Simulation summary

* K2Ag2SiS4 [#70]: r²SCAN+rVV10 calculated band gap 2.72 eV
* CsTlSn2Se6 [#1]: HSEsol calculated band gap 1.75 eV
* thallous nitrite [#15]: G0W0 with spin-orbit coupling calculated band gap 4.56 eV
* KCuSe [P63/mmc]: HSE06+D3 calculated band gap 1.59 eV
* K2C3O4F6 [#12]: PBE0 calculated band gap 7.99 eV
* EuPtAl [#62]: r²SCAN calculated band gap 0.00 eV
* NaLuO2 [#141]: HSE calculated band gap 5.62 eV
* BaHfN2 [#129]: r²SCAN calculated band gap 1.64 eV; vs experiment: band gap 2.17 eV (polycrystal, optical absorption edge)
* Ba2ZnI4F2 [#115]: r²SCAN calculated band gap 2.97 eV
* CdCr5S8 [#119]: r²SCAN calculated band gap 0.08 eV
* dilithium carbonate [#36]: r²SCAN calculated band gap 5.98 eV; vs experiment: Li2CO3 (C2/c): optical gap 7.5 eV (roughly, between 7.1 and 7.6 eV by the onset's assumed shape, at 295 K, by reflection electron energy loss spectroscopy)
* NaCa2SnH [#123]: HSE calculated band gap 0.00 eV